Computed values

| formula | symmetry | system | method | remark | result | measured |
|---|---|---|---|---|---|---|
| 1T-PtSe2 | P-3m1 | sheet, 5 layers | LDA | - | average DOS within approximately ±0.2 eV of the Fermi level 0.222 states/eV per atom | - |
| Nb3CN2 | P-6m2 | neutral N-on-C antisite, 24-atom cell, from the pure elements | MACE-MPA-0 (machine-learned potential) | - | defect formation enthalpy ΔH_f -2.07 eV | - |
| Mg₇Ge₇CN₁₃ | No. 146 | - | PBE+D3(BJ) | - | calculated maximum gap around the Fermi energy 1.836 eV; calculated highest occupied to lowest unoccupied eigenvalue gap 0.100 eV | - |
| KF | Fm-3m | - | SevenNet-l3i5 (machine-learned potential) | - | V/N 19.9 Å3/atom | volume = 19.11 Å³/atom (diffraction) |
| Ni-Fe-Pd-Co compound NiFePdCo | No. 157 | - | PBE | - | V/N 12.4 Å3/atom | - |
| Ta₂SSe₃ | No. 6 | atomically thin sheet, number of layers: 2 | SCAN | - | average DOS within approximately ±0.2 eV of the Fermi level 0.651 states/eV per atom | - |
| gallium aluminum antimonide GaAl₄Sb₅ | No. 8 | point defect Sb_Ga (q = 0), 50-atom supercell | r²SCAN | - | calculated highest occupied to lowest unoccupied eigenvalue gap 0.629 eV | - |
| Fe-Co compound Fe₄Co | No. 12 | - | PBEsol | - | V/N 11.0 Å3/atom | - |
| copper aluminum tin oxide CuAlSnO₄ | No. 74 | point defect N_O (2-fold site), x_N = 4.17% | PBE | - | lattice parameter along the a axis 5.838 Å; lattice parameter b 6.316 Å; unit cell dimension c 8.705 Å; average distance from the dopant atom to the nearest neighboring atom 1.892 Å; per-atom volume change ΔV/V_0 -0.149 % | - |
| magnesium antimonide Mg₃Sb₂ | No. 12 | point defect Sbᵢ (q = 0), Mg-rich chemical potentials, 30 atoms per supercell, biaxial ε_∥ = -2% in (101̄0) | PBEsol | doubtful | defect formation enthalpy ΔH_f 3.10 eV | - |
| yttrium scandium oxide YScO₃ | No. 156 | (112̄0) surface, 7.1 Å thick layer | PBE | - | electron affinity χ 1.65 eV | - |
| magnesium zinc oxide MgZn₃O₄ | No. 8 | (010) surface, 6.5 Å thick layer | r²SCAN | - | electron affinity χ 3.85 eV | - |